With DFT-r2SCAN, we obtain for Y2Ni7 (R-3m) a cell volume per atom of 13.8 Å³/atom. Calculations on interstitial H (H_i) in antimony telluride (C2/m) with a hydrogen-like model (on r²SCAN+rVV10's band mass) (remark: a hydrogen-like estimate) yield a deepest defect level measured from the nearest band edge of 0.00 eV and a donor ionization energy of 0.00 eV. With DFT-r2SCAN, we obtain for Co3In2O8 (C2/m) a ΔEf of -1.47 eV per atom. Calculations on SrNi4As2 (R-3m) with DFT-r2SCAN yield a bulk modulus K of 112 GPa. Calculations on CsZnScS3 (Cmcm) with r²SCAN+rVV10 yield a cell volume per atom of 24.6 Å³/atom. With HSE06, as a correction to r²SCAN+rVV10, we obtain for a (110)-oriented surface of In2GeS (I-42d) an IP (HSE06) of 5.21 eV and a HSE06 electron affinity of the most stable surface of 4.52 eV. Calculations on scheelite-type scandium vanadate (I41/a) with DFT-r2SCAN yield a cell volume per atom of 10.4 Å³/atom. In the lab, ScVO4 (I41/amd) shows a volume of 11.79 Å³/atom (296 K, diffraction). Calculations on La2Al3Si (Pmm2) with RPBE yield an oxygen adsorption energy calculated with the RPBE functional of -2.166 eV. With DFT-r2SCAN, we obtain for the (301) surface of Fe5Pt4 (I4/mmm) a vacuum work function of 4.94 eV. With DFT-r2SCAN, we obtain for a (011)-oriented surface of Sm3SbO7 (Cmcm) a specific surface energy of 1.04 J/m². Calculations on MnTaO4 (I41md) with DFT-HSE06 yield a calculated electronic band gap of 3.17 eV. With DFT-PBEsol, we obtain for half-Heusler NiZnSb a G of 42 GPa and a Young's modulus (Y) of 113 GPa. Calculations on a (011)-oriented surface of Ag4TeSe2 (P1) with r²SCAN+rVV10 yield a specific surface energy of 0.54 J/m². Calculations on Gd2ZrO5 (Cmcm) with an estimate of Ce³⁺'s light (PBEsol ΔSCF and a learned potential's force constants, scaled to measurement) yield an estimated Ce³⁺ 5d→4f emission energy of 3.11 eV. Calculations on hexagonal tungsten carbide (P-6m2) with DFT-r2SCAN yield a magnetization M of 0.00 μB per atom. With r²SCAN+U, we obtain for MgVO3 (P-1) (element: O) an energy to create one oxygen vacancy on a crystal facet of 3.75 eV. With r²SCAN+rVV10, we obtain for NaAu2Sb2 (C2/m) a calculated electronic band gap of 0.00 eV. Calculations on perovskite potassium magnesium fluoride with DFT-r2SCAN yield a cell volume per atom of 12.6 Å³/atom. Experimentally, KMgF3 (Pm-3m) has a volume of 12.70 Å³/atom (diffraction). With DFT-r2SCAN, we obtain for a (150)-oriented surface of CuPtAsSe2 (Cmc21) a vacuum work function of 5.22 eV. Calculations on tetragonal hafnium oxide with DFT-r2SCAN yield a G of 63.9 GPa and a Young's modulus (Y) of 173 GPa. Measurements on HfO2 (P21/c) find a shear modulus of 109.2 GPa (powder, sonic resonance at room temperature). Measurements on HfO2 (monoclinic, P21/c) find a Young's modulus of 240 GPa (298 K). With DFT-r2SCAN, we obtain for η2-CuAl a signed spin polarisation of the current (majority +, minority −) of 0.00 %, a min. plasma freq. over all directions of 5.78 eV, a ħω_p (largest principal component) of 7.15 eV, a bulk resistivity times mean free path, ρ0λ of 12.4 10⁻¹⁶ Ω m², a minimum ρλ over the transport axes of 11.0 10⁻¹⁶ Ω m² and a resistivity–mean free path product along the least favorable axis of 16.2 10⁻¹⁶ Ω m². Calculations on SiTeS (I212121) with r²SCAN+rVV10 yield a calculated electronic band gap of 1.35 eV. Calculations on In7Sb25S48 (Cm) (no spin) with HSE06+D3 yield a ΔEf of -0.28 eV per atom. Calculations on Sc3BiO (Pm-3m) with r²SCAN+rVV10 yield an elongation of the equilibrium crystal habit of 1, a flatness of the equilibrium crystal habit of 1, a dominant facet family's share of the equilibrium crystal shape (ECS) area of 36 %, a weighted surface energy of the Wulff shape of 0.83 J/m², a formation energy of a 5 nm nanoparticle of -1.360 eV per atom and a particle sphericity from the Wulff construction of 0.96.